Crystal & Symmetry & System & Theory & Mean atomic volume [Å³ per atom] & experiment \\
\hline
Zn5S3SeTe & R3m & -2.4% biaxial strain in the (0001) plane & PBE & 21.9 & - \\
MoFeB & P$\bar{6}$2m, hexagonal & - & PBEsol & 10.1 & - \\
TaNbC & P3m1, trigonal & ε_[1$\bar{1}$00] = +2%, uniaxial & PBEsol & 13.8 & - \\
RuRhCo$_{8}$ & P3m1, trigonal & - & PBE & 11.6 & - \\
Cd$_{2}$SeTe & R3m, rhombohedral & - & PBEsol & 31.2 & - \\
In$_{3}$ClBr$_{2}$ & P$\bar{6}$m2, hexagonal & - & PBE & 36.1 & - \\
Au4NCl & I-4m2 & at 8 GPa & PBEsol & 16.8 & - \\
Eu$_{3}$In$_{2}$O$_{5}$F$_{2}$ & I4/mmm, tetragonal & - & r²SCAN & 15.4 & - \\
CsHClF & Ima2 & -1% biaxial strain in the (010) plane & PBEsol & 23.8 & - \\
CdHgSeTe & R3m, rhombohedral & - & Stillinger-Weber (force field) & 30.7 & - \\
L12 ZrIr$_{3}$ & - & - & LDA & 14.9 & volume 15.33 Å³/atom (diffraction) \\
Sn$_{4}$Se$_{5}$S$_{3}$ & Cm, monoclinic & ε_[100] = -0.5%, uniaxial & PBE & 26.7 & - \\
TiTa$_{5}$Ir$_{6}$ & P2/m, monoclinic & at p = 12 GPa & r²SCAN & 15.2 & - \\
Ni$_{3}$Sn$_{2}$Sb$_{2}$ & C2/m, monoclinic & - & r²SCAN & 18.1 & - \\
TaNb$_{7}$N$_{8}$ & Pmm2, orthorhombic & - & r²SCAN & 10.7 & - \\
CaIn2 & P63/mmc & +1.2% biaxial strain in the (0001) plane & r²SCAN & 27.6 & - \\